Computed values

Compound, Space group, Case, Method, Result, expt.
ZrV2SnSe8, "P-3m1, no. 164", moments aligned ferromagnetically, r2SCAN+D3(BJ), ΔHf -0.86 eV atom⁻¹, -
cubic perovskite LaCuO3, -, pressurized to 16 GPa, HSE12s, mean atomic volume 10.4 Å³ per atom, LaCuO3 (P4/mmm) at ambient pressure: volume = 11.59 Å³/atom (diffraction)
Ca2GaSe4, P21/c, -, rev-vdW-DF2, mean atomic volume 25.9 Å³ per atom, -
ordered Sn0.5Ge0.5S0.5Se0.5, "P2_1/m, no. 11", +1% isotropic strain within the (001) plane, r2SCAN+rVV10, calculated minimum vertical band gap 1.310 eV, -
VTaSiC3, "P3m1, no. 156", +0.5% [1-100] uniaxial strain, CHGNet 0.3.0 (machine-learned potential), E(ε) − E(0) 0.092 meV per atom; longitudinal stress in uniaxial tension (+) or compression (−) 0.499 GPa, -
Fe4AlSi3, "P4/mmm, no. 123", -2.4% isotropic strain within the (100) plane, MACE-MPA-0 (machine-learned potential), mean atomic volume 10.1 Å³ per atom, -
Mg3Y2Co2, C2/m, -, DFT-PBEsol, ΔHf -0.11 eV atom⁻¹, -
HfTa2Pt2S10, "C2/m, no. 12", +4.5% isotropic strain within the (001) plane, rev-vdW-DF2, mean atomic volume 20.8 Å³ per atom, -